| compound | symmetry | system | theory | remark | result | experiment |
|---|---|---|---|---|---|---|
| MgSnN2 | P-6m2 | C substituting for N (next to 3 Mg and 2 Sn), 1 in 16 | DFT (PBEsol) | - | cell parameter a 3.718 Å; c-axis lattice parameter 4.369 Å; mean distance between the dopant and its 5 nearest neighbours 2.211 Å; relative change in mean atomic volume 1.222 % | - |
| trigonal GaIn₂Sb₃(112̄0) surface | P3m1 | 6.8-Å-thick slab | DFT (r2SCAN) | doubtful: it includes the strain energy of another functional's geometry | surface energy per unit area 0.48 J m⁻² | - |
| monoclinic HgPd₂Pt(010) surface | C2/m | 5.8-Å-thick slab | vdW-DF-C09 | - | work function φ 4.62 eV | - |
| trigonal AlGa₂In₉N₁₂ | P31m | - | GFN1-xTB (tight binding) | - | V/N 16.1 A^3/atom | - |
| orthorhombic ordered Cd₀.₅Zn₀.₅Se₀.₂₅S₀.₇₅ | Fmm2 | - | HSE06@PBE | - | theoretical energy gap 2.23 eV | - |
| kesterite-type Cu₂Se₄SiZn | - | point defect Ga_Si, 1 out of 4 | DFT (PBEsol) | - | cell parameter a 5.514 Å; c-axis lattice parameter 11.02 Å; mean distance between the dopant and its 4 nearest neighbours 2.413 Å; relative change in mean atomic volume 0.601 % | - |
| tetragonal CrO₄V | I4₁md | - | SevenNet-0 (machine-learned potential) | - | V/N 10.4 A^3/atom | CrO4V (Cmcm): volume = 11.38 Å³/atom (diffraction) |
| monoclinic ordered Sb₂Se₁.₅Te₁.₅(010) surface | C2/m | 4.1-Å-thick slab | DFT (PBEsol) | - | conduction band minimum below the vacuum level 3.56 eV | - |
| α-Ti(101̄0) surface | - | 20.1-Å-thick slab | DFT (PBEsol) | - | average DOS within approximately ±0.2 eV of the Fermi level 1.313 states/eV per atom | - |
| rhombohedral CNScTi | R3m | - | DFT (PBE) | - | V/N 10.9 A^3/atom | - |
| Ge3N4 | I-43d | B substituting for Ge, 1 in 12 | DFT-LDA | - | total spin moment per cell 1 μB; largest on-site spin moment 0.110 μB | - |
| MgCdSSe | P3m1 | (11-20) surface, 6.3 Å film | BLYP | - | conduction band minimum below the vacuum level 3.27 eV | - |
| In2AsP | P3m1 | (11-20) surface, 8.4 Å film | DFT (r2SCAN) | - | ionization potential (IP) 5.47 eV | - |
| trigonal ordered SrAl₀.₇₅In₀.₂₅Sn | P3m1 | - | DFT (r2SCAN) | - | theoretical energy gap 0.00 eV | - |
| monoclinic GaIn₅Se₆ | Cm | two-dimensional crystal, 1L | r2SCAN+D3(BJ) | - | ΔHf -0.60 eV atom⁻¹ | - |
| monoclinic ordered Pb₅Zn₀.₅Cd₀.₅Te₆ | C2/m | - | DFT (PBEsol) | - | V/N 32.0 A^3/atom | - |
| orthorhombic ordered Ge₀.₅Si₀.₅O₂ | Cmmm | neutral point defect Oᵢ, +2% biaxial strain in the (001) plane ({001} in the parent tetragonal cell), 24-atom supercell | DFT (PBEsol) | - | displacement d_max of the most displaced host atom 0.690 Å | - |
| trigonal BrY | P3̄m1 | two-dimensional crystal, 3 layers thick | r2SCAN+D3(BJ) | - | average nearest-neighbor distance ⟨dNN⟩ 2.909 Å; thickness t measured between outermost atomic centres 26.74 Å; average interlayer distance d 9.992 Å | - |
| trigonal C₂HfSi | P3m1 | neutral point defect Va_Si (site 1 of 3), 36-atom supercell, referenced to the pure elements | DFT (r2SCAN) | - | ΔEf 6.69 eV | - |
| MoRh | P-6m2 | (11-20) surface, 6.9 Å film | DFT (PBE) | doubtful: it includes the strain energy of another functional's geometry | surface energy per unit area 2.74 J m⁻² | - |
| 2H-Se₂W | P6₃/mmc | neutral point defect Va_W, Se-rich chemical potentials, 24 atoms per supercell, biaxial ε∥ = +2.4% in (0001) | PBE+D3(BJ) | - | ΔEf 3.14 eV | - |
| hcp Cu | P63/mmc | (0001) surface, 16.5 Å film | MS2 | - | average DOS within approximately ±0.2 eV of the Fermi level 0.342 states/eV per atom | - |
| rhombohedral CoNiSi₃V | R3m | - | DFT (PBEsol) | - | theoretical energy gap 0.39 eV | - |
| orthorhombic TiW₃(010) surface | Cmmm | 9.0-Å-thick slab | EAM (force field) | - | surface energy per unit area 2.23 J m⁻² | - |
| cubic Al₄CuGaO₈ | F4̄3m | point defect Mg_Al, 1 out of 8 | DFT-LDA | - | average DOS within approximately ±0.4 eV of the Fermi level 0.207 states/eV per atom | - |
| trigonal ordered SnS₁.₅Te₀.₅ | P3m1 | - | vdW-DF | - | average DOS within approximately ±0.4 eV of the Fermi level 0.244 states/eV per atom | - |
| rhombohedral C₅Ge₂PbSi₂ | R3m | - | PET-OMat-S (machine-learned potential) | - | Hill shear modulus 133.2 GPa; E_Hill 309.3 GPa; elastic stiffness c11 339.9 GPa; elastic stiffness c12 67.97 GPa; elastic stiffness c13 35.54 GPa; elastic stiffness c33 412.2 GPa | - |
| LaLuO3 | Pnma | (001) surface, 5.8 Å film | DFT (PBE) | - | ionization potential (IP) 5.24 eV | - |
| TiIrO4 | Cmmm | (010) surface, 6.4 Å film | DFT (PBEsol) | - | surface energy per unit area 0.93 J m⁻² | - |
| otavite (CCdO₃) | - | point defect B_C, with 25% boron | PBE+D3 | doubtful | total spin moment per cell 0.440 μB; largest on-site spin moment 0.113 μB | - |
| rhombohedral AlHgInO₄ | R3m | - | MACE-MPA-0 (machine-learned potential) | - | Hill shear modulus 33.42 GPa; E_Hill 92.84 GPa; elastic stiffness c11 186.6 GPa; elastic stiffness c12 101.3 GPa; elastic stiffness c13 106.6 GPa; elastic stiffness c33 270.2 GPa | - |
| monoclinic GeO₄Zr(100) surface | C2/m | 5.6-Å-thick slab | DFT (r2SCAN) | - | surface energy per unit area 0.74 J m⁻² | - |